Calculated properties

crystal	space group	theory	result	observed
trigonal MgB2C2	#164	r2SCANh	magnetic moment per atom 0.00 μB per atom	-
monoclinic KFeS2	#15	GGA-PBE	maximum atomic magnetic moment μ_max 2.66 μ_B; magnetization 0.00 T; lowest energy among non-FM spin configurations, referenced to FM -387 meV per magnetic atom	ordered moment 2.43 μB (for Fe)
LiScIr2H6	Fm-3m	r²SCAN	density 8.54 g cm⁻³; energy of cohesion 3.78 eV/atom; Fermi-level density of states 0.19 per eV per atom	-
TiOsSi	Ima2	GGA-PBE	density 10.20 g cm⁻³; decomposition energy ΔE_d (compound minus competing phases) -118 meV atom⁻¹; energy of cohesion 6.86 eV/atom; Fermi-level density of states 0.32 per eV per atom	-
chalcopyrite LiAlTe2	-	HSE	E_form -0.86 eV/atom	-
LiTaO2	P63/mmc	HSEsol	cell volume per atom 9.3 A^3/atom	-
cubic Na2Te	#225	r2SCANh	magnetic moment per atom 0.00 μB per atom	-
orthorhombic Sr2CoSbO6	#36	r²SCAN	magnetic moment per atom 0.00 μB per atom	-
monoclinic CuZr3S6	#8	r²SCAN	density 4.25 g cm⁻³; energy of cohesion 5.45 eV/atom; Fermi-level density of states 0.354 per eV per atom	-
CsK2P	Fm-3m	HSE	theoretical direct gap E_g^dir 2.10 eV	-
tetragonal Ca3AsHCl2	#123	DD-RSH-CAM with spin-orbit coupling	theoretical bandgap energy 3.78 eV	-
monoclinic BeAlVO4	#12	GGA-PBE	shear modulus of elasticity 111 GPa; Young's modulus 280 GPa	-
tetragonal V6Co5Ge5	#82	r²SCAN	E_form -0.30 eV/atom	-
Cs2TlGaF6	Fm-3m	r²SCAN	magnetic moment per atom 0.00 μB per atom	-
Pa2O4S	R-3m	HSE	theoretical bandgap energy 2.37 eV	-
cubic Fe3Si	#221	r²SCAN	magnetic moment per atom 1.89 μB per atom	Fe3Si (D0_3, Fm-3m): saturation moment per atom 1.15 μB (polycrystal, 300 K, MPMS magnetometry)
Ni2Pd2Be	I4/mmm	r²SCAN	magnetic moment per atom 0.00 μB per atom	-
hexagonal TlScS2	#194	HSE	theoretical direct gap E_g^dir 2.68 eV	-
monoclinic CuAuO2	#12	r²SCAN	E_form -0.46 eV/atom	-
SO3	P21/c	r2SCAN+rVV10	density 2.62 g cm⁻³; decomposition energy ΔE_d (compound minus competing phases) -205 meV atom⁻¹; energy of cohesion 4.07 eV/atom	density 2.42 g/cm³ (asbestos-like form); SO3 (phase not stated): cohesive energy 1480.8 kJ/mol (enthalpy of atomisation at 298.15 K)
matlockite-type LaOI	-	GGA-PBE	magnetic moment per atom 0.00 μB per atom	-
monoclinic Rb6(O2)Br4	#15	DD-r2SCANH with spin-orbit coupling	theoretical bandgap energy 5.21 eV	-
Rb3RhH4	I4/mmm	r²SCAN	density 4.00 g cm⁻³; energy of cohesion 2.42 eV/atom	-
orthorhombic HoB2C	#55	GGA-PBE	shear modulus of elasticity 145 GPa; Young's modulus 344 GPa	-
orthorhombic CsFeSnTe3	#69	r2SCAN+rVV10	E_form -0.49 eV/atom	-
La3HfSb5	P63/mcm	r2SCAN+rVV10	theoretical bandgap energy 0.00 eV	-
Pb3WO6	C2	r²SCAN	E_form -1.69 eV/atom	-
monoclinic NaLa2FeO6	#14	r2SCAN+U	E_form -2.66 eV/atom	-
Ba2LaBiO6	R-3	DD-r2SCANH with spin-orbit coupling	theoretical bandgap energy 4.55 eV	Ba2LaBiO6 (C2/m): band gap 1.6 eV (optical absorption)
orthorhombic Ru4Pt4Sb	#65	r2SCAN, Reuss's bound at 300 K	bulk modulus (Reuss bound) at 300 K calculated with r²SCAN 221.7 GPa	-
hexagonal antiperovskite Ba3SbN	-	r²SCAN	density 5.46 g cm⁻³; decomposition energy ΔE_d (compound minus competing phases) -135 meV atom⁻¹; energy of cohesion 3.78 eV/atom	-
Sr2CdI6	P-31m	r2SCAN+rVV10	magnetic moment per atom 0.00 μB per atom	-